Simulation summary

When Ru3Si (P4/mmm, tetragonal) is calculated with hybrid DFT (HSE06), the cell volume per atom is 12.8 Å³ per atom.

When Fe4TiHf (F-43m, cubic) is calculated with DFT (PBEsol) (remark: doubtful), the DOS near E_F (about ±0.2 eV) is 1.018 states/eV per atom, the spin polarisation of the electronic states near the Fermi level is -9.39 %, the G_Hill is 82.86 GPa, the Young's modulus (Voigt–Reuss–Hill average) is 216.0 GPa, the C11 is 266.9 GPa and the C12 is 141.0 GPa.

When SrBaF4 (P4/nmm, tetragonal) (SL with (m, n) = (2, 2)) is calculated with DFT (PBEsol), the m_e* is 0.50 m₀.

Measurements on AuIn (phase not stated) find a formation enthalpy of -10.8 kcal/mol (298.15 K). When AuIn (Pnma) is calculated with DFT (r2SCAN), the ΔH_f is -0.27 eV atom⁻¹.

We ran MACE-MPA-0 (machine-learned potential) on Al5P3AsSb (R3m) and found that its C44 is 32.75 GPa, its Poisson's ratio (Voigt–Reuss–Hill average) is 0.309, its Vickers hardness (empirical model) is 5.436 GPa, its polycrystalline longitudinal sound velocity is 6.478 km s⁻¹, its polycrystalline transverse sound velocity is 3.405 km s⁻¹ and its Debye temperature from elastic constants is 400.4 K.

When SiBr2Cl (C2/m, monoclinic) (at a pressure of 1.5 GPa) is calculated with evGW@r2SCAN, the theoretical bandgap energy is 7.29 eV.

Experimentally, unstrained V2Ta (MgCu2 type, Fd-3m) has a = 7.16 Å (neutron diffraction). When V2Ta Laves phase (Fd-3m, cubic) ((111) in-plane biaxial strain of -1.6%) is calculated with DFT (r2SCAN), the a-axis lattice constant is 7.078 angstrom, the ρ_calc is 10.61 g/cc, the mean nearest-neighbour distance is 2.624 angstrom, the smallest first-neighbour distance of tantalum is 2.900 angstrom, the longest Ta–X distance (X = first-shell neighbor) is 3.140 angstrom and the relative change in the (111) interplanar spacing is 2.206 %.

When Hf4C (Pm-3m) is calculated with DFT (PBEsol), the ΔH_f is -0.27 eV atom⁻¹.

We ran DFT (r2SCAN) on Na3SH (Pm-3m, cubic) and found that its m_e* is 0.39 m₀.

We ran hybrid DFT (HSE06) on Ga2Ag4La (I4/mmm, tetragonal) and found that its DOS near E_F (about ±0.2 eV) is 0.297 states/eV per atom.

When dolomite-type BaB2SnO6 is calculated with HSE06+BSE, the binding energy E_b of the lowest-energy direct exciton is 0.947 eV and the n(589 nm) with excitonic effects is 1.847.

When PbZnF6 (R-3, rhombohedral) (ε_[1-100] = +1%, uniaxial) is calculated with hybrid DFT (HSE06), the theoretical bandgap energy is 4.16 eV.

We ran DFT (r2SCAN) on B2 RuAl (Pm-3m) and found that its dimensionless electron–phonon coupling λ_el-ph is 0.381 and its electron mean free path (EMFP) at 300 K is 8.887 nm.

In the lab, NiSi (Pnma) shows a highest zone-centre phonon of 398 cm⁻¹ (film, Raman scattering at room temperature). We ran DFT (r2SCAN) on B20 nickel monosilicide (P213, cubic) (ε_[111] = +2.4%, uniaxial) (remark: without LO-TO splitting) and found that its top zone-centre optical mode is 387 cm⁻¹.

We ran DFT (r2SCAN) on NbZrN2 (P-6, hexagonal) (fixed ZrWN2 cell) and found that its intrinsic resistivity at 300 K is 86.2 uOhm cm.

When La6Sb2BiAs3 (C2, monoclinic) is calculated with DFT (r2SCAN), the DOS near E_F (about ±0.4 eV) is 0.119 states/eV per atom, the max. Γ phonon freq. (computed cell) is 153.9 cm⁻¹ and the alloy formation enthalpy from the Immm parent compounds La3SbAs2 and La3SbBi2 is 11.02 meV atom⁻¹.